Within rev-vdW-DF2, BaSbAs2 (C2/m) is found to have an electronic DOS in a window of about ±0.4 eV centered on the Fermi energy of 0.155 states/eV per atom.
Within vdW-DF-cx, neutral antisite palladium on the tin sublattice in ZrPdSn (P6₃/mmc) (36-atom supercell) is found to have an electronic DOS in a window of about ±0.4 eV centered on the Fermi energy of 0.559 states/eV per atom.
Within HISS, a neutral Ni vacancy (site 2 of 4) in Ti2Ni9Sb (P4/mmm) (48-atom cell) is found to have an electronic DOS in a window of about ±0.4 eV centered on the Fermi energy of 0.290 states/eV per atom.
A neutral Ge vacancy (site 2 of 2) in La8Ge5As (I-4) (28-atom cell) was studied in r²SCAN+SOC, where its electronic DOS in a window of about ±0.4 eV centered on the Fermi energy equals 0.791 states/eV per atom.
A neutral platinum monovacancy in RhPt₂Zn (Cmmm) (32-atom supercell) was studied in hybrid DFT (HSE06), where its electronic DOS in a window of about ±0.4 eV centered on the Fermi energy equals 0.575 states/eV per atom.
antiperovskite Co₄N was studied in DFT-PBEsol, where its electronic DOS in a window of about ±0.4 eV centered on the Fermi energy equals 1.208 states/eV per atom, its spin polarization P close to the Fermi level equals -70.56 % and its highest spin moment of any atom equals 1.926 μ_B. In experiments on Co4N (Pm-3m), the ordered moment is 1.75 μB (film, for Co, 17 K, polarised neutron reflectivity at 0.5 T).
A substitutional titanium impurity at the zirconium site (site 3 of 5) in Zr₁₂PdIn₃ (P4/mmm) (doped with 8.33% titanium) was studied in DFT-PBEsol, where its electronic DOS in a window of about ±0.4 eV centered on the Fermi energy equals 1.042 states/eV per atom.
Within hybrid DFT (HSE06), a substitutional lutetium impurity at the scandium site (site 2 of 3) in Sc₃HfC₂Sb₂ (P3m1) (1 in every 12 substituted) is found to have an electronic DOS in a window of about ±0.4 eV centered on the Fermi energy of 0.377 states/eV per atom.